1. Se6Sn2Ti [C2/m], isolated sheet, layer count 1: rev-vdW-DF2 formation energy -0.48 eV/atom
2. WAs2 [C2/m], neutral W-on-As antisite (8-fold site), 36-atom cell: DFT (r2SCAN) density of states within about 0.4 eV of the Fermi level 0.439 states/eV per atom
3. In3Al5N6P2 [P3m1], neutral Al-on-In antisite (site 2 of 3), 64-atom cell: DFT-PBEsol density of states within about 0.4 eV of the Fermi level 0.069 states/eV per atom
4. IrZn8 [I4/mmm], (100) surface, 4.1 Å film: DFT (r2SCAN) work function 4.06 eV
5. Ag5Al10Cd [Cm], far configuration: hybrid DFT (HSE06) density of states within about 0.4 eV of the Fermi level 0.290 states/eV per atom
6. Zr4PtCu [I422]: DFT-PBEsol (remark: without LO-TO splitting) highest zone-center phonon frequency 242 cm-1
7. ordered AlP0.5As0.5 [R-3m], (11-20) slab, slab thickness = 7.2 Å: DFT (LDA) density of states within about 0.2 eV of the Fermi level 0.092 states/eV per atom
8. Ba3KNb4O12 [P4/mmm], neutral V_Ba defect (site 3 of 3), 40-atom supercell, referenced to the pure elements: r2SCAN+SOC (remark: doubtful) formation energy 3.65 eV
9. Ag2Al4Cu [Imm2], (010) slab, slab thickness = 9.6 Å: DFT-PBEsol (remark: doubtful: the cell's symmetry or starting geometry may have kept it from a lower structure) work function 4.41 eV
10. CsF6Re [R-3], (11-20) slab, slab thickness = 4.0 Å: HISS net magnetic moment 0.25 μB/atom
11. Mg2ScZn9 [C2/m], neutral B_i defect, 36 atoms per supercell: DFT (r2SCAN) density of states within about 0.4 eV of the Fermi level 0.313 states/eV per atom
12. Al2Cu4HfSr [P-6m2], Zn_Cu defect (7-fold site), substitution level 1/16: SevenNet-l3i5 (machine-learned potential) substitution energy -0.05 eV
13. Rh2Ta3V3 [R32]: MACE-MPA-0 (machine-learned potential) lowest optical phonon at the zone centre (negative if imaginary) 96.27 cm⁻¹
14. AsOY [Imm2], (100) slab, slab thickness = 5.9 Å: DFT (LDA) (remark: doubtful: the cell's symmetry or starting geometry may have kept it from a lower structure) density of states within about 0.2 eV of the Fermi level 0.235 states/eV per atom
15. RuSn2 [I4/mcm], Rh substituting for Ru, 1 in 8: r2SCAN+SOC density of states within about 0.4 eV of the Fermi level 0.572 states/eV per atom
16. NbMo2S2Se4 [Cm], sheet, 1 layer: HSE12s calculated band gap 0.00 eV
17. GeI2La2 [C2/m]: HSE06+D3 volume 38.1 Å³/atom; vs expt.: GeI2La2 (P-3m1): volume 37.29 Å³/atom (diffraction)
18. Al2GaLaPd, slab cut parallel to the (100) plane, thickness ≈ 9 Å, indexed as {100} in the underlying tetragonal cell, In substituted for the outermost Al: hybrid DFT (HSE06) calculated band gap 0.00 eV
19. PRuTi [P-62m], (10-10) slab, slab thickness = 16.1 Å: DFT-PBEsol calculated band gap 0.00 eV; vs expt.: bulk PRuTi (C22 (Fe2P type), P-62m): band gap 0 eV (a metal, no gap)
20. LaPdZn [Pnma]: DFT (r2SCAN) volume 21.5 Å³/atom
21. GaAl3N2P2 [Cm]: DFT-PBEsol formation energy -0.62 eV/atom
22. Sn4S5SeTe2 [Pm], O substituting for S (site 3 of 5), 1 in 10: HISS density of states within about 0.4 eV of the Fermi level 0.128 states/eV per atom
23. Cu2LiSe4Ta [P-42m]: LMBJ mean electron effective mass 1.13 m_e
24. ordered In0.25Al0.75P0.75Sb0.25 [R3m], (11-20) slab, slab thickness = 4.1 Å: HSEsol calculated band gap 2.57 eV
25. AlSr2Zn7 [P-4m2], neutral Al_i defect, 30 atoms per supercell: DFT (LDA) density of states within about 0.4 eV of the Fermi level 0.434 states/eV per atom
26. ordered HfCuSn0.5Si0.5As0.25P0.75 [Fmm2]: DFT-PBEsol formation energy -0.56 eV/atom
27. ordered Zr0.25Ti0.75N [I4/mmm], C_N defect (next to 4 Ti and 2 Zr), substitution level 1/16: hybrid DFT (HSE06) substitution energy 1.33 eV
28. Cu2CdSiSe4 [Pmn21], Hg substituting for Cd, 1 in 4: DFT-PBEsol substitution energy 0.69 eV
29. Mg2Ni2Sc3 [Cmmm], (110) slab, slab thickness = 7.2 Å: DFT-PBEsol surface energy 1.43 J/m2
30. ordered In1.5Al1.5BN4 [Cmm2], Sn_In defect (site 2 of 2), substitution level 1/6: r2SCAN+rVV10 net spin moment of the cell 0.998 μB, largest spin moment on one atom 0.112 μB
31. InGa5P6 [Pmm2]: DFT (LDA) calculated widest gap near the Fermi level 1.219 eV, calculated gap between filled and empty levels 1.219 eV
32. HgS3Zn2 [P3m1]: DFT (LDA) elastic constant C13 58.43 GPa, elastic constant C33 141.3 GPa, elastic constant C44 20.47 GPa, Poisson's ratio (Hill average) 0.364, longitudinal speed of sound in a polycrystal 4.383 km/s, transverse speed of sound in a polycrystal 2.027 km/s